Simulation summary

We ran DFT (PBEsol) on CuLi$_3$ in Pm$\bar{3}$m and found that its N(E) within ~0.4 eV of E$_F$ is 0.376 states/eV per atom, its polycrystalline shear modulus in the Voigt-Reuss-Hill approximation is 12.36 GPa, its Hill-averaged Young's modulus is 32.33 GPa, its highest phonon frequency at q = 0 for the cell used in the calculation is 429.1 cm^-1, its unscreened plasma energy averaged over polarisation directions is 6.080 eV and its ⟨ρλ⟩ (orientational average) is 10.76 10⁻¹⁶ Ω m².
We ran DFT (PBE) on a zinc-on-platinum substitution (4-fold site) in Pd$_4$Pt$_2$GeSi$_2$ in Amm2 (sublattice concentration 1/8) and found that its lattice parameter along the a axis is 3.439 Å, its lattice constant b is 11.60 Å, its c is 6.744 Å, its average distance from the dopant site to its 4 nearest neighbors is 2.619 Å and its atomic volume change ΔΩ/Ω$_0$ is -0.575 %.
When a 2D form of MoWS$_3$Te is calculated with DFT (PBEsol), the lattice parameter along the a axis is 3.234 Å, the lattice constant b is 5.553 Å, the mean NN distance is 2.440 Å, the thickness excluding van der Waals radii is 3.492 Å and the mean interatomic distance between sulfur and its 3 nearest neighbouring atoms is 2.400 Å.
When a hafnium-on-zirconium substitution in ZrSe in P6$_3$/mmc (sublattice concentration 1/18) is calculated with DFT (PBE), the lattice parameter along the a axis is 3.519 Å, the c is 7.465 Å, the average distance from the dopant site to its 6 nearest neighbors is 2.744 Å and the atomic volume change ΔΩ/Ω$_0$ is -0.202 %.
We ran DFT (PBEsol) on ZrAl$_2$O$_5$ in Cmcm and found that its transverse wave speed c$_T$ in a polycrystalline solid is 4.317 km s⁻¹ and its Debye temperature (elastic) is 642.9 K.
We ran PBE+D3(BJ) on a 2D form of Co$_3$CrO$_8$ in R$\bar{3}$m (number of layers: 1) and found that its cleaving energy is 0.31 J/m^2.
When the (11-20) surface of AlBN2 in P3m1 (8.6 Å film) is calculated with HSE06 hybrid DFT, the calculated direct band gap is 3.858 eV.
When a neutral Te vacancy (site 2 of 4) in SnGe4SeTe4 in Cm (30-atom cell, from the pure elements) is calculated with PET-MAD-S 1.6 (machine-learned potential) (remark: doubtful: it includes the strain energy of another functional's geometry), the formation energy is 2.77 eV.
When the neutral aluminum self-interstitial in C15 Al$_2$Sr (Al-rich case, periodic cell with 24 atoms) is calculated with BLYP (remark: doubtful: it includes the strain energy of another functional's geometry), the formation energy is 2.10 eV.
Measurements on Pd (fcc, Fm-3m) find a mean surface energy of 2.1 J/m². We ran vdW-DF-cx on the (001) surface of Pd in Fm-3m (11.7 Å film) and found that its γ$_{surf}$ is 2.11 J/m^2.
When Pt (Fm-3m) is measured, the mean surface energy is 2.28 J/m² (at the melting point). When the (110) facet of Pt (12.6 Å slab) is calculated with DFT (PBE), the γ$_{surf}$ is 1.87 J/m^2.
When a film, in (001) orientation, of SnSb (~9 Å thick) is calculated with DFT (PBEsol), the workfunction is 4.28 eV.
When the (100) facet of ZrO$_2$ in Pca2$_1$ (10.5 Å slab) is calculated with DFT (PBEsol), the mean NN distance is 2.027 Å, the extent of the slab's atomic coordinates along the surface normal is 9.792 Å and the min. internuclear distance is 2.017 Å.
In the lab, GaAs (F-43m) shows an electron affinity of 4.07 eV (300 K). We ran RPBE on the (11$\bar{2}$0) facet of 2H-GaAs (12.2 Å slab) and found that its E$_{vac}$ − E$_{CBM}$ is 3.63 eV.
We ran MACE-MPA-0+D3(BJ) (machine-learned potential) on SnHfCaBaO$_6$ in I$\bar{4}$ and found that its mean atomic volume is 13.6 Å³/atom.
When SiO2 (amorphous) is measured, the electron affinity is 0.9 eV (300 K, approximate). We ran DFT (PBEsol) on the (10$\bar{1}$0) facet of quartz (SiO$_2$) in P3$_2$21 (11.4 Å slab) (remark: doubtful: the cell's symmetry or starting geometry may have kept it from a lower structure) and found that its E$_{vac}$ − E$_{CBM}$ is 4.84 eV.
We ran DFT (PBEsol) on the (11-20) surface of CdHgS2 in P3m1 (8.3 Å film) and found that its E$_{vac}$ − E$_{CBM}$ is 4.55 eV.
When an aluminum-on-silicon substitution (site 3 of 4) in GeSi$_2$C$_3$ in P3m1 (25% Al substitution) is calculated with PBE0 (remark: doubtful), the net μ$_{spin}$ per cell is 0.195 Bohr magnetons and the highest spin moment of any atom is 0.105 Bohr magnetons.
As measured, SnS1.25Se0.75 (alloy, P-3m1) has an optical gap of 1.71 eV (300 K, piezoreflectance). When ordered SnS$_{1.25}$Se$_{0.75}$ in P1 is calculated with vdW-DF-C09, the calculated width of the largest electronic gap close to E$_F$ is 0.614 eV and the calculated gap between the highest occupied and lowest unoccupied levels is 0.614 eV.
We ran DFT (PBE) on the (001) facet of WSBr in F$\bar{4}$3m (5.0 Å slab) and found that its E$_{vac}$ − E$_{CBM}$ is 4.14 eV.
When GaIn$_4$BP$_3$As$_3$ in Cm is calculated with DFT-LDA, the formation energy per atom is -0.13 eV/atom.
When the (11$\bar{2}$0) facet of 2H-CoAgO$_2$ (5.8 Å slab) is calculated with DFT (PBE), the E$_{vac}$ − E$_{CBM}$ is 4.45 eV.
When Al$_4$Rh$_3$Ru in Im$\bar{3}$m is calculated with r2SCAN meta-GGA, the formation energy per atom is -1.11 eV/atom.
We ran DFT (PBE) on a neutral silicon vacancy in ordered Ge$_{1.5}$Si$_{1.5}$N$_4$ in P$\bar{6}$ (28-atom host supercell) (remark: doubtful: the moment doesn't fit the electron count, so bands are partly filled on this k-mesh) and found that its calculated width of the largest electronic gap close to E$_F$ is 2.077 eV and its calculated gap between the highest occupied and lowest unoccupied levels is 0.000 eV.
When Sr$_2$BaSi$_6$N$_2$O$_{12}$ in P$\bar{3}$ is calculated with MACE-MPA-0+D3(BJ) (machine-learned potential), the polycrystalline shear modulus in the Voigt-Reuss-Hill approximation is 37.05 GPa, the Hill-averaged Young's modulus is 94.69 GPa, the second-order elastic constant C$_{11}$ is 158.8 GPa, the second-order elastic constant C$_{12}$ is 55.36 GPa, the second-order elastic constant C$_{13}$ is 29.93 GPa and the second-order elastic constant C$_{33}$ is 109.5 GPa.
When NiPtSi$_2$ in Pmn2$_1$ is calculated with DFT (PBEsol), the mean atomic volume is 13.4 Å³/atom.
When an oxygen-on-carbon substitution in Fe$_4$C in Pm$\bar{3}$m (25% O substitution) is calculated with BLYP, the N(E) within ~0.4 eV of E$_F$ is 1.013 states/eV per atom, the spin polarization near E$_F$ is -55.45 %, the net μ$_{spin}$ per cell is 39.41 Bohr magnetons and the highest spin moment of any atom is 2.959 Bohr magnetons.
When a neutral zinc vacancy (site 3 of 5) in Zn$_5$MgO$_6$ in P3m1 (36-atom host supercell) is calculated with DFT (PBE) (remark: doubtful: the moment doesn't fit the electron count, so bands are partly filled on this k-mesh), the net μ$_{spin}$ per cell is 1.752 Bohr magnetons and the highest spin moment of any atom is 0.321 Bohr magnetons.
We ran r2SCAN meta-GGA on the (100) facet of ordered In$_{0.75}$Ga$_{0.25}$Te in I$\bar{4}$2m (12.3 Å slab) and found that its E$_{vac}$ − E$_{CBM}$ is 4.54 eV.
When a gallium-on-aluminum substitution in MAX-phase AlTi$_2$N (12.5% Ga substitution) is calculated with r2SCAN meta-GGA, the lattice parameter along the a axis is 2.981 Å, the c is 13.60 Å, the average distance from the dopant site to its 12 nearest neighbors is 2.895 Å and the atomic volume change ΔΩ/Ω$_0$ is -0.138 %.
We ran DFT-LDA on the (001) facet of Cu$_2$Co$_3$ in Immm (12.1 Å slab) and found that its N(E) within ~0.2 eV of E$_F$ is 1.264 states/eV per atom, its spin polarization near E$_F$ is -64.63 % and its highest spin moment of any atom is 1.635 Bohr magnetons.
We ran DFT (PBE) on the (010) surface of HfNbAl6 in C2/m (7.8 Å film) and found that its N(E) within ~0.2 eV of E$_F$ is 0.595 states/eV per atom.